Simulation summary

When B2 Ga1 Mn2 [R-3m] is calculated with BEEF-vdW, the atomic volume is 10 Å³ per atom. When Li2HgSnTe4 [I-4] is calculated with DD-RSH-CAM with spin-orbit coupling, the calculated bandgap difference (lowest direct − fundamental, DD-RSH-CAM) is 0.00 eV. When Zn4Be3H4Te5 [P1] is calculated with evGW0, the calculated E_gap is 3.3 eV. We ran r²SCAN on Ta4Pt2C3 [P-3m1] and found that its ΔEf is -0.6 eV per atom. We ran r²SCAN on the D03 Ta3W (110) surface [Fm-3m] and found that its surface energy per unit area is 2.8 J m⁻². When the point defect v_V^0 in Ba6 O37 V12 [P1] (vanadium chemical potential at its upper limit) is calculated with r²SCAN, the energy of formation is 9.9 eV. When Hf3 N1 Zn3 [Fd-3m] is calculated with r²SCAN, the bulk elastic modulus is 150 GPa. We ran r²SCAN on Al1 Ca1 Li1 Mg2 N4 Sr1 [P21/m] and found that its ΔEf is -1.0 eV per atom. We ran r²SCAN on Li4 Mo1 O5 [P-1] and found that its atomic volume is 9 Å³ per atom. As measured, it has a volume of 8.91 Å³/atom (diffraction). We ran the study of adsorption in HSE06+D4 (starting from r2SCAN's structures) on the Ag1 Cu1 S3 Si1 (010) surface [Cc] (slab: large) and found that its E_ads of CO (HSE06+D4) is -0.41 eV. We ran PBEsol on B3 Bi2 Ga1 Hf3 [P321] and found that its atomic volume is 17 Å³ per atom. We ran r²SCAN on the (110) surface of LaCoGe [P213] (no spin) and found that its surface energy per unit area is 1.2 J m⁻².